Experimentally, AgCl (Fm-3m) has a smallest direct gap of 5.15 eV (single crystal, direct transition at zone centre). With HSE06 hybrid DFT, we obtain for rock-salt AgCl [Fm-3m] a calculated minimum vertical gap between the valence and conduction bands of 4.62 eV. Calculations on CuGaGeSiAsP3 [P1, #1] with MPB, on r²SCAN with the gap of HSE06 yield a minimum pitch between two waveguides at 1550 nm of 995 nm. With r²SCAN+rVV10, we obtain for Zr3TiO8 [P2_1/c, #14] a shear modulus G of 81.1 GPa and a Young's modulus of elasticity of 215 GPa. With r2SCAN meta-GGA, we obtain for Li3GeSb3Te7 [P3m1, #156] a calculated bandgap of 0.35 eV. With r2SCAN meta-GGA, we obtain for the (010) surface plane of MnSnN2 [Pna2_1, #33] a specific surface energy of 1.37 J m⁻². With r²SCAN+rVV10, we obtain for the (100) surface of Cu2BeSnTe4 [I-4] a specific surface energy of 0.64 J m⁻². With r2SCAN meta-GGA, we obtain for MoO2 [I41/a] a median-to-maximum ratio of the plasma frequencies along the three principal axes of 1, an α_sol (flat surface) of 58 %, a luminous transmittance in daylight (200 nm film) of 1 %, a localized surface plasmon resonance quality factor −ε1/ε2 at 555 nm of 0.00, a reflectance R at λ = 555 nm of 20 % and a reflectivity difference ΔR between polarisations at λ = 555 nm of 2 points. Calculations on the (221) surface plane of BeAl3 [Pm-3m, #221] with DFT (PBEsol) yield a vacuum work function of 4.10 eV. With HSE06 hybrid DFT, we obtain for In2S15 [R3, #146] an average volume per atom of 30.9 A^3/atom. With r²SCAN+rVV10, we obtain for Ni2RhIr2 [Cmcm, #63] an average volume per atom of 12.6 A^3/atom. With r²SCAN+U with independent particles and r²SCAN+U's gap, where absorption reaches 1 per μm, we obtain for Lu2CuFeO6 [P2_1/c, #14] an optical absorption edge taken at α = 1 μm⁻¹ of 0.30 eV. Experiment gives CaTe (Fm-3m) a bulk modulus of 42 GPa (powder). Calculations on rock-salt CaTe [Fm-3m] with r2SCAN meta-GGA yield a bulk modulus of 40 GPa. Measurements on ScVO4 (I41/amd) find an optical gap of 3.49 eV (77 K, lowest band of the luminescence excitation spectrum). With r²SCAN+U, we obtain for zircon-type ScVO4 [I41/amd] a calculated minimum vertical gap between the valence and conduction bands of 3.05 eV. Calculations on LiPbAt3 [P3m1, #156] with r²SCAN+rVV10 yield a formation enthalpy of -0.76 eV/atom. With r2SCAN meta-GGA, we obtain for HfMoB4 [P6/mmm, #191] a magnetization M of 0.00 Bohr magnetons per atom. With r2SCAN meta-GGA, we obtain for CsPt9AgGeSb2 [Amm2, #38] a mass per unit volume of 13.51 g/cm³, a decomposition energy ΔEd (compound minus competing phases) of 32 meV atom⁻¹, a cohesive energy of 4.83 eV/atom and an electronic density of states at the Fermi level N(EF) of 0.47 per eV per atom. Calculations on Li2ZnTiO4 [I-42m, #121] with r²SCAN+U yield an average volume per atom of 11.0 A^3/atom. With r²SCAN+U, we obtain for CrIr2V3O12 [Cmmm, #65] a site magnetic moment (max.) of 2.27 Bohr magnetons, a net magnetization of 0.00 T, an unsigned degree of spin polarisation at EF of 0.00 % and a magnetic energy difference ΔE = E_other − EFM (lowest-energy other order) of -8 meV per magnetic atom. With HSE06 hybrid DFT, we obtain for Pb7Bi4Te11Se2 [P-3m1, #164] (remark: without spin-orbit coupling) a calculated bandgap of 0.70 eV. With G₀W₀@r²SCAN, we obtain for InTe3 [Cmcm, #63] an excited-electron lifetime at 2 eV from one-shot GW of 6.4 fs, a G0W0 electron inelastic mean free path at 2 eV of 6.0 nm, a G0W0 electron inelastic mean free path at 5 eV of 2.2 nm, a quasihole lifetime at 2 eV from one-shot GW of 7.3 fs and an inelastic mean free path (IMFP) of 2 eV holes from G₀W₀ of 5.2 nm. Calculations on the (111) surface plane of Ta3Ge [Cmcm, #63] with r2SCAN meta-GGA yield a specific surface energy of 2.69 J m⁻². With r2SCAN meta-GGA, we obtain for Cs2HgSnSe4 [I-42m, #121] a r2SCAN-calculated ε_inf of 5.37. With r²SCAN+rVV10, we obtain for bismuth(III) carbonate (Bi2(CO3)3) [R3m, #160] a formation enthalpy of -1.41 eV/atom. With r2SCAN meta-GGA, we obtain for Y4Be4Al3Si [P-6m2] a resistivity ρ at 300 K of 46.1 μΩ·cm.